Within HSE06+D3, SbSiTe3 [R-3] is found to have a theoretical smallest valence-to-conduction band separation at the same k-point of 0.71 eV, a theoretical energy gap including spin-orbit interaction of 0.42 eV, a ρ_calc of 5.94 g/cm^3 and an energy relative to the most stable decomposition products of -22 meV atom⁻¹. As measured, it has a band gap of 0.6 eV (powder, optical absorption edge).
Within HSE06, BaAg2SnS4 [I-42m] is found to have a theoretical smallest valence-to-conduction band separation at the same k-point of 2.38 eV, a theoretical energy gap including spin-orbit interaction of 1.30 eV, a ρ_calc of 4.92 g/cm^3 and an energy relative to the most stable decomposition products of -44 meV atom⁻¹. In experiments on BaAg2SnS4 (orthorhombic, I222), the band gap is 1.88 eV (single crystal) and the density is 5.003 g/cm³ (single crystal, X-ray density).
Within HSE06, BaSn3O4 [R-3m] is found to have a theoretical smallest valence-to-conduction band separation at the same k-point of 1.94 eV.
Within HSE06, Ag16Cd8RhSi7O32 [P1] is found to have a theoretical smallest valence-to-conduction band separation at the same k-point of 1.36 eV.
fergusonite lanthanum niobate was studied in r2SCAN+rVV10, where its theoretical smallest valence-to-conduction band separation at the same k-point equals 4.37 eV. Experiment gives it a band gap of 4.35 eV (monoclinic fergusonite, powder, UV-vis diffuse reflectance).
Cd2Si2As3P [C2] was studied in HSE06, where its theoretical smallest valence-to-conduction band separation at the same k-point equals 1.72 eV and its theoretical energy gap including spin-orbit interaction equals 1.69 eV.
Within HSE06, Ga4SiC4 [P63mc] is found to have a theoretical smallest valence-to-conduction band separation at the same k-point of 2.77 eV, a theoretical energy gap including spin-orbit interaction of 1.67 eV, a ρ_calc of 5.52 g/cm^3 and an energy relative to the most stable decomposition products of 439 meV atom⁻¹.
Ca2Bi2Se5 [P-3m1] was studied in HSE06, where its theoretical smallest valence-to-conduction band separation at the same k-point equals 1.62 eV and its theoretical energy gap including spin-orbit interaction equals 0.93 eV.